Simulation summary

compound, symmetry, system, measured, method, remark, result
GeSi4, I41/amd, -, -, r2SCAN, -, volume per atom 20.6 Å³/atom
Sr3GeO, Pnma, +0.75% biaxial strain in the (001) plane, unstrained Sr3GeO (Pnma): volume 25.73 Å³/atom (diffraction), CHGNet 0.3.0+D3(BJ) (machine-learned potential), -, volume per atom 25.7 Å³/atom
Nb₇Mo, "P4/mmm, tetragonal", -0.75% biaxial strain parallel to (110), -, PET-MAD-S 1.6 (machine-learned potential), -, E_strained − E_unstrained 0.861 meV per atom; average in-plane stress (σxx + σyy)/2 (tensile > 0) -0.909 GPa
Sc₂FeVO₆, "R3, rhombohedral", -, -, HSE06, doubtful, calculated energy band gap 1.77 eV
Sc₅Co₄Sn, "P4/mmm, tetragonal", -, -, HSE03, doubtful: it relaxed to a cell whose proportions differ from the given one's by over 8%, volume per atom 17.8 Å³/atom
CoRu, "P3̄m1, trigonal", -, -, LDA, -, calculated energy band gap 0.00 eV
Cs2PbCl2At2, I4/mmm, -, -, PET-MAD-S 1.6 (machine-learned potential), -, bulk modulus 14 GPa
Au₃Sn, "Fm3̄m, cubic", -, -, PET-OMat-S (machine-learned potential), -, softest optical mode frequency at q = 0 (negative if unstable) 68.06 cm^-1